* Ag$_2$CdGeS$_2$Se$_2$ (space group No. 5): r2SCAN harmonic mean of the directional hole effective masses 0.292 m_e, highest phonon frequency at q = 0 for the cell used in the calculation 360.3 cm⁻¹
* ordered Rb0.5K1.5S (space group P-4m2): PBEsol formation energy -1.1 eV/atom
* RuSi (ruthenium monosilicide) (space group No. 216): r2SCAN V/N 18 Å³ per atom
* ZrSn$_2$S$_4$Se$_2$ (space group No. 156), pressurized to 1 GPa: HSE06+D3(BJ) lowest zone-center optical phonon frequency (negative if imaginary) 30.45 cm⁻¹
* zincblende zinc selenide, +1.12% [110]/[001] shear strain: PET-OMat-S (machine-learned potential) isotropic average of the lattice thermal conductivity tensor at 300 K 15.73 W/mK, direction-averaged lattice contribution to the thermal conductivity at 300 K with every element isotopically pure 16.56 W/mK; vs observed: unstrained ZnSe (F-43m): thermal conductivity 18 W/(m K) (300 K, CVD material)
* AsSeBr (space group No. 156): PBEsol+D3+SOC harmonic mean of the directional hole effective masses 0.536 m_e
* barium rhenium nitride (BaReN$_3$) (space group No. 63): SevenNet-l3i5 (machine-learned potential) formation energy -0.4 eV/atom
* ScTaN2O (space group Ima2): PBEsol (remark: without LO-TO splitting) ω$_{max}$(Γ) 921 cm⁻¹
* calcium manganese rhodium phosphide (CaMnRhP$_2$) (space group No. 119): MACE-MPA-0 (machine-learned potential) lowest zone-center optical phonon frequency (negative if imaginary) 143.9 cm⁻¹
* GeAs$_2$Te$_4$ (space group No. 166), under uniaxial strain of -2.4% in the [1$\bar{1}$00] direction: rVV10 strain energy per atom 3.459 meV/atom, uniaxial normal stress (compression negative) -1.573 GPa
* WN2 (space group P-6m2), -2.4% biaxial strain in the (10-10) plane: r2SCAN V/N 9 Å³ per atom; vs observed: unstrained WN2 (R-3m): volume 13.18 Å³/atom (diffraction)
* HRhS2 (space group Pmn21), +1% biaxial strain in the (010) plane: PET-OMAD-S+D3(BJ) (machine-learned potential) (remark: without LO-TO splitting) ω$_{max}$(Γ) 2468 cm⁻¹
* intermetallic Hf$_4$Cr (space group No. 87), pressurized to 6 GPa: HSE06 theoretical VBM–CBM gap 0.0 eV
* Ti4Ru (space group R-3m): PBEsol density of states within about 0.4 eV of the Fermi energy 1.063 states/eV per atom, Hill-averaged shear modulus G$_H$ 68.81 GPa, E$_{Hill}$ 179.2 GPa, elastic stiffness coefficient c$_{11}$ 236.0 GPa, elastic stiffness coefficient c$_{12}$ 109.7 GPa, elastic stiffness coefficient c$_{13}$ 98.91 GPa
* Y$_8$Si$_5$C (space group No. 82): PBEsol lowest zone-center optical phonon frequency (negative if imaginary) -38.68 cm⁻¹
* gallium aluminum nitride (GaAlN$_2$) (space group No. 123), pressurized to 12 GPa: PBEsol lowest zone-center optical phonon frequency (negative if imaginary) 237.6 cm⁻¹
* Ti$_5$S$_2$Se$_6$Te$_2$ (space group No. 156), -1% (0001) biaxial strain: vdW-DF3-opt2 V/N 22 Å³ per atom
* BSi$_2$P (space group No. 122), +2.4% [100] uniaxial strain, lateral dimensions fixed: LDA strain energy per atom 5.951 meV/atom, uniaxial normal stress (compression negative) 5.346 GPa
* La2YLuPSbBi2 (space group Pm): PET-OMAD-S (machine-learned potential) bulk modulus 54 GPa
* intermetallic SrMgAl$_4$ (space group No. 191), +2% [11$\bar{2}$0] uniaxial strain, lateral dimensions fixed: PET-MAD-S 1.6 (machine-learned potential) strain energy per atom 2.465 meV/atom, uniaxial normal stress (compression negative) 1.733 GPa
* SrMo$_2$Ge$_2$C (space group No. 123): HSE06 V/N 17 Å³ per atom
* beta-PbO2 (space group P42/mnm), +1.2% biaxial strain in the (100) plane: r2SCAN V/N 14 Å³ per atom; vs observed: unstrained PbO2 (P42/mnm): volume 13.88 Å³/atom (diffraction)
* FeNi2Te4 (space group C2/m): HSE06 density of states within about 0.2 eV of the Fermi energy 0.346 states/eV per atom
* In$_2$Ga$_2$PSb$_3$ (space group No. 160): MACE-MPA-0 (machine-learned potential) (remark: without LO-TO splitting) ω$_{max}$(Γ) 305 cm⁻¹
* intermetallic W$_3$In (space group No. 223): HSE12s density of states within about 0.2 eV of the Fermi energy 0.358 states/eV per atom, Hill-averaged shear modulus G$_H$ 122.4 GPa, E$_{Hill}$ 318.2 GPa, elastic stiffness coefficient c$_{11}$ 521.2 GPa, elastic stiffness coefficient c$_{12}$ 138.0 GPa, elastic stiffness coefficient c$_{44}$ 89.91 GPa
* Ta$_4$Ge$_3$Sn (space group No. 6): PET-OMat-S (machine-learned potential) (remark: without LO-TO splitting) ω$_{max}$(Γ) 214 cm⁻¹
* intermetallic TaPt (space group No. 51), under uniaxial strain of -2% in the [001] direction: EAM (force field) (remark: doubtful: it relaxed to a cell whose proportions differ from the given one's by over 8%) lowest zone-center optical phonon frequency (negative if imaginary) -73.87 cm⁻¹
* pyrite-type GeN$_2$: DD-r2SCANH theoretical smallest direct gap 4.599 eV
* smithsonite (zinc carbonate), pressurized to 6 GPa: r2SCAN a-axis lattice constant 4.610 Å, unit cell dimension c 14.60 Å, density 4.649 g cm⁻³, average nearest-neighbour interatomic distance 1.439 Å, smallest first-neighbour distance of carbon 1.281 Å, longest center-to-vertex distance in the C coordination polyhedron 1.281 Å; vs observed: ZnCO3 (R-3c) at ambient pressure: density 4.4 g/cm³ (298 K); ZnCO3 (smithsonite, R-3c) at ambient pressure: a = 4.66, c = 14.99 Å
* lead titanium oxide (PbTi$_2$O$_5$) (space group No. 59), pressurized to 6 GPa: TPSSh theoretical VBM–CBM gap 2.6 eV
* Li$_2$CdCl$_2$Br$_2$ (space group No. 65): r2SCAN+D4 (remark: doubtful) harmonic mean of the directional hole effective masses 0.759 m_e
* antifluorite magnesium silicide: HSE06 V/N 21 Å³ per atom; vs observed: volume 21.34 Å³/atom (diffraction)